{"formula": "orthorhombic FeSbO4", "sg": "Cmmm, orthorhombic", "case": "temperature: 600 K", "xc": "r2SCAN+U", "median mean free path of heat carriers [nm]": 22, "median vg of heat-carrying phonons [km/s]": 3.9, "median τph (heat carriers) [ps]": 5.2}
{"formula": "triclinic TlC3H2Se", "sg": "P-1, triclinic", "xc": "r2SCAN + spin-orbit coupling", "intrinsic conductivity normalised by the relaxation time τ at 900 K [×10¹⁸ per Ω m s]": 0.0011}
{"formula": "rhombohedral ordered In0.5Al0.5O", "sg": "R-3m, rhombohedral", "case": "temperature: 300 K", "xc": "r2SCAN", "remark": "These force constants put the top of the spectrum at 704 cm⁻¹, where frozen waves give 798, so the fit is doubtful", "median mean free path of heat carriers [nm]": 50, "median vg of heat-carrying phonons [km/s]": 4.2, "median τph (heat carriers) [ps]": 12}
{"formula": "hexagonal ScTlS2", "sg": "P6_3/mmc, hexagonal", "case": "CB electrons", "xc": "HSE06 + spin-orbit coupling", "Seebeck coefficient at 900 K and a carrier concentration of 1e+18 cm⁻³ [μV/K]": -749, "Seebeck coefficient at 900 K and a carrier concentration of 1e+19 cm⁻³ [μV/K]": -563, "Seebeck coefficient at 900 K and a carrier concentration of 1e+20 cm⁻³ [μV/K]": -365, "Seebeck coefficient at 900 K and a carrier concentration of 1e+21 cm⁻³ [μV/K]": -172}
{"formula": "hexagonal TlTi2C", "sg": "P6_3/mmc, hexagonal", "xc": "r2SCAN + spin-orbit coupling", "remark": "The undoped crystal's own electrons and holes change the coefficient by 10 μV/K or more up to 10²¹ per cm³ at 300 K, up to 10²¹ at 600 K and up to 10²¹ at 900 K, and the second set's often at heavier doping and lower temperature too. Those values hang on the overlap, and on giving electrons and holes the same relaxation time. r2SCAN can close a real gap. HSE06 gives these bands no gap", "intrinsic charge-carrier density (ni, 300 K) [cm⁻³]": 9.2e+21, "intrinsic charge-carrier density (ni, 600 K) [cm⁻³]": 9.2e+21, "intrinsic charge-carrier density (ni, 900 K) [cm⁻³]": 9.1e+21}
{"formula": "RbNdS2", "sg": "R-3m", "xc": "r2SCAN+rVV10", "1D u_rms(Rb) at 298 K [Å]": 0.125, "1D u_rms(Nd) at 298 K [Å]": 0.089, "1D u_rms(S) at 298 K [Å]": 0.096}
{"formula": "orthorhombic BiAsS3", "sg": "Pnma, orthorhombic", "xc": "r2SCAN and r2SCAN+rVV10", "largest ωLO among the polar modes [cm⁻¹]": 339}
{"formula": "tetragonal PtK2Br4", "sg": "P4/mmm, tetragonal", "xc": "r2SCAN and r2SCAN+rVV10", "εs": 5.0, "experiment": "static permittivity 7.06 (in the basal plane, far-infrared reflectance)"}
{"formula": "orthorhombic InSbS3", "sg": "Pnma, orthorhombic", "case": "temperature: 300 K", "xc": "r2SCAN+rVV10", "b-axis lattice thermal conductivity [W/(m·K)]": 2.5}
{"formula": "orthorhombic Ti3SrBa2O9", "sg": "Cmm2, orthorhombic", "xc": "HSE06", "optical permittivity ε_opt": 5.01, "refraction index": 2.24, "Δn": 0.082, "reflectance in the transparent region below the gap": 0.146, "electronic dipole polarizability [Å³ per formula unit]": 25.8}
{"formula": "Mg2ZnN2", "sg": "C2/m", "xc": "r2SCAN", "nearest-neighbour bond length d(Zn–N) [Å]": 1.90, "nearest-neighbour bond length d(Mg–N) [Å]": 2.04}
{"formula": "tetragonal CoNdSi3", "sg": "I4mm, tetragonal", "xc": "r2SCAN", "mean onsite force constant of the neodymium atoms [N/m]": 140, "mean onsite force constant of the cobalt atoms [N/m]": 225, "mean onsite force constant of the silicon atoms [N/m]": 134}
{"formula": "Sr3InRhO6", "sg": "R-3c", "xc": "r2SCAN", "largest ωLO among the polar modes [cm⁻¹]": 601}
{"formula": "triclinic Bi2O5S", "sg": "P1, triclinic", "xc": "r2SCAN", "wavenumber of the most intense infrared band [cm⁻¹]": 862, "band strength A of the most intense IR absorption [km/mol]": 998, "total integrated IR intensity [km/mol]": 7837, "largest ωLO among the polar modes [cm⁻¹]": 1063}
{"formula": "trigonal Mo2HfO8", "sg": "P-31c, trigonal", "xc": "r2SCAN+rVV10", "convex hull distance ΔE_hull [meV/atom]": 22, "atomisation energy per atom [eV/atom]": 6.33, "density [g cm⁻³]": 4.96, "ΔHf (incl. SOC) [eV/atom]": -2.556}
{"formula": "WN2", "sg": "P6422", "xc": "r2SCAN", "cohesive energy with SOC [eV/atom]": 6.00}
{"formula": "trigonal AuMg3", "sg": "P-3c1, trigonal", "xc": "r2SCAN", "slope of ω(P) for the highest-energy phonon [cm-1/GPa]": 7.7, "−∂ln ν/∂ln V for the topmost phonon mode": 1.55, "minimum mode Grüneisen parameter for frequencies at or above 50 cm-1": 0.8, "volumetric elastic modulus [GPa]": 64}
{"formula": "hexagonal Sr4OI6", "sg": "P6_3mc, hexagonal", "xc": "r2SCAN", "remark": "signs depend on the cell's orientation", "NLO coefficient d31 [pm/V]": 1.08, "NLO coefficient d33 [pm/V]": -0.90}
{"formula": "rhombohedral HfBa4S6", "sg": "R-3c, rhombohedral", "xc": "r2SCAN+rVV10", "1D u_rms(Ba) at 0 K [Å]": 0.040, "1D u_rms(Hf) at 0 K [Å]": 0.033, "1D u_rms(S) at 0 K [Å]": 0.054}
{"formula": "rhombohedral ErNaO2", "sg": "R-3m, rhombohedral", "case": "temperature: 600 K", "xc": "r2SCAN", "v_median of heat carriers along the axis of smallest κ [km/s]": 2.0, "median relaxation time of heat-carrying phonons along the lowest-κ direction [ps]": 7.7}
{"formula": "tetragonal MoIn2O6", "sg": "P4_2/mnm, tetragonal", "xc": "r2SCAN", "convex hull distance ΔE_hull [meV/atom]": 79, "atomisation energy per atom [eV/atom]": 4.95, "density [g cm⁻³]": 6.33}
{"formula": "Eu2BN2I", "sg": "P21/m", "xc": "r2SCAN and HSE06", "εs": 8.6}
{"formula": "Li2B4O7", "sg": "I41cd", "xc": "r2SCAN", "average vibrational frequency of the lithium atoms [cm⁻¹]": 343, "average vibrational frequency of the boron atoms [cm⁻¹]": 901, "average vibrational frequency of the oxygen atoms [cm⁻¹]": 588}
{"formula": "trigonal Ca2SrAs2", "sg": "P-3m1, trigonal", "xc": "r2SCAN + spin-orbit coupling", "intrinsic charge-carrier density (ni, 900 K) [cm⁻³]": 2.5e+15}